DFT results

chalcopyrite LiGaSe2 | r2SCAN+D3(BJ)-ATM | minimum optical phonon frequency ω_min at the Γ point (imaginary modes negative) 75.34 cm-1 | one-third of the trace of the high-frequency dielectric tensor 5.353 | orientationally averaged refractive index in the long-wavelength limit 2.314 | signed birefringence (n_ε − n_ω) 0.081
HfZrO4 [P-4m2], +1.5% shear strain between [001] and [110] | SCAN0 | calculated bandgap 7.10 eV
NbMoSi4 [C2/m] | MS1 | volume 14.0 Å3/atom
Al3AsSb2 [P63mc] | PET-OMat-S (machine-learned potential) | elastic modulus C44 25.82 GPa | VRH Poisson's ratio 0.258 | empirically predicted hardness H_V 4.607 GPa | longitudinal sound velocity v_l (polycrystalline) 4.860 km s⁻¹ | transverse acoustic velocity v_T in polycrystalline form 2.777 km s⁻¹ | Debye temperature from elastic constants 302.8 K
BaZrO3 [I4/mcm] | DSH | calculated bandgap 6.01 eV [expt.: BaZrO3 (cubic perovskite, Pm-3m): band gap 4.74 eV (UV-visible transmittance)]
W3Te4 [P63/m] | hybrid DFT (HSE06) | minimum optical phonon frequency ω_min at the Γ point (imaginary modes negative) 52.48 cm-1
Mg2CdZnSe4 [P-4m2], -2% biaxial strain in the (110) plane | DFT-PBEsol | elastic strain energy 3.271 meV atom⁻¹ | half-trace of the in-plane stress tensor (compression negative) -1.042 GPa
Mo4AuC2As [P-6m2] | DFT (r2SCAN) | mass per unit volume 10.29 g/cc | mean NN distance 2.274 Å | cell parameter a 3.173 Å | unit-cell edge length c 12.58 Å | Mo-site bond length averaged over the 3 nearest neighbours 2.127 Å
Cs3Cd2Cl7 [I4/mmm] | hybrid DFT (HSE06) | minimum optical phonon frequency ω_min at the Γ point (imaginary modes negative) 27.57 cm-1
Au2ZnAsS4 [I-42m] | DFT (r2SCAN) | volume 21.9 Å3/atom
Ta3InB [Pm-3m] | DFT (LDA) | minimum optical phonon frequency ω_min at the Γ point (imaginary modes negative) 96.75 cm-1
Mo2Sn3Sb [Fmm2] | hybrid DFT (HSE06) | minimum optical phonon frequency ω_min at the Γ point (imaginary modes negative) 114.1 cm-1
Si2GeSn [P3m1], -3% biaxial strain in the (10-10) plane | rSCAN | electronic DOS in a window of about ±0.2 eV centered on the Fermi energy 0.110 states/eV per atom
ZrSeTe [C2/m] | r2SCAN+rVV10 (remark: without LO-TO splitting) | ω_max(Γ) 237 cm-1
BaSe3 [P-421m] | LDA (VWN) | calculated bandgap 0.88 eV [expt.: band gap 1.6 eV (powder, optical absorption edge)]
Sr2ZnBiAs [Cmc21] | DFT (r2SCAN) | hole eff. mass (directional harmonic avg.) 0.146 m₀